{"compound": "In6Se7", "space_group": "P2_1/m, No. 11", "method": "DFT (PBEsol)", "modulus of rigidity [GPa]": 20, "Young's modulus [GPa]": 51}
{"compound": "ZnCdTe2", "space_group": "I-42d, No. 122", "method": "r2SCAN+rVV10", "lowest optical phonon frequency at Γ [1/cm]": 40, "frequency of the highest optical mode at the Γ point (LO–TO splitting included) [1/cm]": 197, "dielectric factor 1/ε∞ − 1/ε0 in the Fröhlich coupling": 0.0347}
{"compound": "Mg4TeSe3", "space_group": "P-43m", "method": "r2SCAN+rVV10", "mean atomic volume [Å3/atom]": 28}
{"compound": "Ga7PdBa2(111)", "space_group": "P-4m2, No. 115", "method": "r2SCAN meta-GGA", "WF [eV]": 3.4}
{"compound": "Ni3TeO6", "space_group": "R3, No. 146", "method": "r2SCAN+U", "incompressibility [GPa]": 182}
{"compound": "VSi2O6", "space_group": "C2/c, No. 15", "method": "r2SCAN+DMFT at 600 K with no U on the anions", "DMFT absorption onset (α = 5 μm⁻¹) in the insulating state [eV]": 3.3, "DMFT solar absorptance of an insulating film 200 nm thick [%]": 14, "optical absorption coefficient α at λ = 633 nm (DMFT) [per μm]": 0.2, "reflectivity at 633 nm (DMFT) [%]": 10}
{"compound": "Al6PtCa", "space_group": "P4/mmm, No. 123", "method": "r2SCAN meta-GGA", "ρ_calc [g cm⁻³]": 4.26, "energy above the convex hull of competing phases [meV/atom]": 20, "electronic density of states at the Fermi level N(EF) [per eV per atom]": 0.31}
{"compound": "kotoite-type Mn3B2O6", "method": "r2SCAN+U", "remark": "the magnetic order is undecided", "magnetic moment per atom [μB per atom]": 0.0}
{"compound": "Fe4NaSb12", "space_group": "Im-3, No. 204", "method": "r2SCAN meta-GGA", "modulus of rigidity [GPa]": 51, "Young's modulus [GPa]": 123}
{"compound": "Al2V", "space_group": "I4_1/amd, No. 141", "method": "r2SCAN meta-GGA", "formation enthalpy [eV per atom]": -0.2}
{"compound": "YBa2F7", "space_group": "C2/c, No. 15", "method": "r2SCAN0", "ε_inf": 2.39, "lowest optical phonon frequency at Γ [1/cm]": 74, "frequency of the highest optical mode at the Γ point (LO–TO splitting included) [1/cm]": 449}
{"compound": "RhNiScSi3", "space_group": "I4/mmm, No. 139", "method": "r2SCAN meta-GGA", "r2SCAN plasma frequency [eV]": 3.66, "300 K resistivity of 8-nm-wide square nanowires calculated with the r²SCAN functional [μΩ cm]": 47.5, "r2SCAN electron-phonon resistivity at 77 K in the Ziman approximation [μΩ cm]": 5.28, "r2SCAN Drude scattering time τ at 300 K [fs]": 9.4, "temperature coefficient of the phonon-limited resistivity at 300 K [% per K]": 0.376, "ratio of the largest to the smallest principal resistivity calculated with r2SCAN": 2.04}
{"compound": "Rb2Pd3S4", "space_group": "Fmmm", "method": "r2SCAN+rVV10", "mean atomic volume [Å3/atom]": 24}
{"compound": "Ag2SiTeS2", "space_group": "Cmc2_1, No. 36", "method": "HSE06+D3", "formation enthalpy [eV per atom]": -0.3}
{"compound": "PbS2", "space_group": "P-3m1", "method": "HSE06+D3", "theoretical Eg^dir [eV]": 1.01, "theoretical band gap in the presence of spin-orbit coupling [eV]": 0.87, "ρ_calc [g cm⁻³]": 6.58, "energy above the convex hull of competing phases [meV/atom]": 392}
{"compound": "InTaO3", "space_group": "C2/m", "system": "(001) surface", "method": "r2SCAN meta-GGA", "E_surf [J/m²]": 0.2}
{"compound": "GaIn2Cu3Se6", "space_group": "C2, No. 5", "method": "HSE06 hybrid DFT", "theoretical energy band gap [eV]": 1.0}
{"compound": "layered alpha-AlLiO2", "method": "Boltzmann equation in r2SCAN", "relative coherence contribution to the lattice thermal conductivity at 300 K (BTE, r2SCAN) [%]": 1.68, "anisotropy factor κ_lat(max)/κ_lat(min) at T = 300 K from the BTE with the r2SCAN meta-GGA": 2.80, "lattice thermal conductivity along the least conductive direction at 300 K (r2SCAN) [W/mK]": 10.9, "mean relative phonon linewidth at 300 K (BTE, r2SCAN) [%]": 1.41, "κl,avg (300 K, phonon BTE, r2SCAN) [W/mK]": 23.90, "lab value": "AlLiO2 (P41212): thermal conductivity 13.5 W/(m K) (300 K, experimental value quoted from Ortiz et al.)"}
{"compound": "Ni3As2O8", "space_group": "Cmce, No. 64", "method": "Boltzmann equation in r2SCAN+U", "remark": "without scattering by spins", "ratio of maximum to minimum directional lattice thermal conductivity at 300 K from the Boltzmann transport equation with r2SCAN+U": 1.28, "r2SCAN+U BTE phonon thermal conductivity κph in the direction of poorest heat conduction at 300 K [W/mK]": 12.99, "average lattice thermal conductivity at 300 K from the Boltzmann transport equation with r2SCAN+U [W/mK]": 14.83, "orientationally averaged lattice contribution to the thermal conductivity for a crystallite size of 20 nm at 300 K (DFT+U, r2SCAN functional) [W/mK]": 4.3}
{"compound": "PdTeIBr", "space_group": "P-1, No. 2", "method": "HSE06 hybrid DFT", "theoretical Eg^dir [eV]": 0.95}
{"compound": "alpha-CrCdO4(112)", "system": "spin-restricted", "method": "r2SCAN+rVV10", "E_surf [J/m²]": 0.6}
{"compound": "PtCu2Y2SrBa2O10", "space_group": "C2/m, No. 12", "method": "r2SCAN+U", "thermal-conductivity-weighted median phonon mean free path Λ50 at 300 K (Boltzmann transport, r2SCAN with Hubbard U) [nm]": 23.7, "r2SCAN+U BTE 4ph share of heat-carrying phonon scattering at T = 300 K [%]": 6.9}
{"compound": "BeSiAsP", "space_group": "Cc, No. 9", "method": "HSE06 hybrid DFT", "magnetic moment per atom [μB per atom]": 0.0}
{"compound": "SnRb4O3", "space_group": "Pbca, No. 61", "method": "HSEsol, of the electrons alone, at long wavelengths", "n_max − n_min": 0.010, "RI": 1.827}